| formula | space group | case | expt. | functional | remark | result |
|---|---|---|---|---|---|---|
| silicon(IV) sulfide | P2<sub>1</sub>/c, monoclinic | - | - | r2SCAN+rVV10 | - | hole conductivity effective mass (directional harmonic mean) 1.398 m_0 |
| rock salt rubidium fluoride | - | (001) surface, 11.2 Å slab | - | GGA-PBEsol | - | specific surface energy 0.2 J/m² |
| ordered In<sub>0.8</sub>Al<sub>0.2</sub>P<sub>0.2</sub>As<sub>0.8</sub> | R3m, rhombohedral | (11-20) surface, 6.4 Å slab | - | r²SCAN | - | CBM depth below vacuum 4.5 eV |
| ordered Sb<sub>2</sub>Se<sub>1.5</sub>Te<sub>1.5</sub> | C2/m, monoclinic | - | - | PET-OMAD-S+D3(BJ) (machine-learned potential) | - | bulk modulus B<sub>0</sub> 48 GPa |
| As<sub>2</sub>EuRh<sub>2</sub> | I4/mmm, tetragonal | (100) surface, 4.0 Å slab | - | SevenNet-l3i5 (machine-learned potential) | - | specific surface energy 0.8 J/m² |
| Al<sub>2</sub>GaO<sub>6</sub>Ti | R3, rhombohedral | - | - | GGA-PBE | - | largest local magnetic moment (spin contribution) 0.773 Bohr magnetons |
| ferroelectric lithium metatantalate | - | - | static permittivity 43 (trigonal, single crystal) | GGA-PBEsol | - | static relative permittivity 40 |
| CsCuCl2Br | Cmcm | (100) surface, 10.8 Å film | - | GGA-PBEsol | - | calculated energy gap 0.0 eV |
| willemite-II trisilicon tetranitride | I-43d, cubic | - | Si3N4 (amorphous): band gap 4.8 eV (photoelectron spectroscopy) | HSE06@PBE | - | calculated maximum gap around the Fermi energy 5.569 eV; calculated gap between the highest occupied and lowest unoccupied levels 5.569 eV |
| Ga2AlSb3 | C2221 | - | - | DFT-LDA | - | calculated maximum gap around the Fermi energy 0.566 eV; calculated gap between the highest occupied and lowest unoccupied levels 0.566 eV |
| D022 Ni<sub>3</sub>V | I4/mmm, tetragonal | (100) surface, 7.0 Å slab | - | SevenNet-0 (machine-learned potential) | - | specific surface energy 2.3 J/m² |
| Al<sub>3</sub>As<sub>2</sub>Sb | I-4m2, tetragonal | - | - | PBE0 | - | calculated energy gap 2.5 eV |
| 4H-copper | - | (0001) surface, 4.2 Å slab | bulk Cu (phase not stated): band gap 0 eV (a metal, no gap) | PBE+D4 | - | calculated energy gap 0.0 eV |
| Bi2Sb2Se3Te3 | Cm | sheet, 2 layers | - | HSE06@PBE | - | calculated energy gap 0.8 eV |
| ordered In<sub>0.5</sub>Al<sub>1.5</sub>O<sub>3</sub> | R3, rhombohedral | point defect In<sub>Al</sub><sup>0</sup> (site 2 of 3), 40 atoms per supercell, pure elements as reference | - | GGA-PBEsol | doubtful | formation energy 4.3 eV |
| CuAlTe2 | R-3m | (11-20) surface, 5.9 Å film | - | GGA-PBEsol | - | mean NN distance 2.691 Å; film thickness measured between the outermost atomic centers 3.909 Å; shortest interatomic distance 2.608 Å |
| GeHf<sub>5</sub>N<sub>8</sub> | I-4, tetragonal | - | - | GGA-PBE | - | a-axis lattice constant 7.568 Å; c 7.252 Å |
| Al2PAs | R3m | - | - | PBE+D3(BJ) | - | CBM effective mass 0.32 m_0 |
| pyrite-type PtBi2 | Pa-3 | - | volume 25.08 Å³/atom (diffraction) | PET-OMat-S (machine-learned potential) | - | V/N 27 Å^3/atom |
| SrCuSb | P63/mmc | S substituting for Sb, 1 in 8 | - | GGA-PBEsol | doubtful | density of electronic states g(E) within roughly 0.4 eV on either side of the Fermi level 0.263 states/eV per atom |
| β-nickel sulphide | - | (11-20) surface, 9.4 Å slab | - | GGA-PBEsol | doubtful | density of electronic states g(E) within roughly 0.2 eV on either side of the Fermi level 0.455 states/eV per atom |
| rock-salt SnTe | Fm-3m | Cu substituting for Sn, 1 in 16 | - | rSCAN | - | calculated gap between the highest occupied and lowest unoccupied levels 0.000 eV |
| CuNi<sub>2</sub>Sn | Amm2, orthorhombic | point defect Ga<sub>Sn</sub> (site 1 of 2), substitution level 1/8 | - | GGA-PBE | - | energy of substitution -0.4 eV |
| r-boron nitride | - | sheet, layer count 2 | - | r2SCAN+rVV10 | - | cleaving energy 0.4 J/m² |